First-principles data

formula, symmetry, case, expt., method, result
Cs₂TiPS, "P2/m, No. 10", -, -, PBE, a-axis lattice constant 3.601 Å; lattice parameter b 11.80 Å; c 3.700 Å
PtPdSi2, P21/m, -, -, PBEsol, a-axis lattice constant 5.545 Å; lattice parameter b 3.550 Å; c 5.985 Å
ZrVSi, "P4/nmm, No. 129", -, "a = 3.695, c = 7.212 Å (diffraction)", PBE, a-axis lattice constant 3.690 Å; c 7.236 Å
InAlCO, P3m1, "Cd substituting for In, 1 in 9", -, PBEsol, a-axis lattice constant 3.407 Å; c 5.438 Å; average nearest-neighbor distance at the 4-coordinate dopant site 2.275 Å; ΔV/V (per-atom volumes) -0.045 %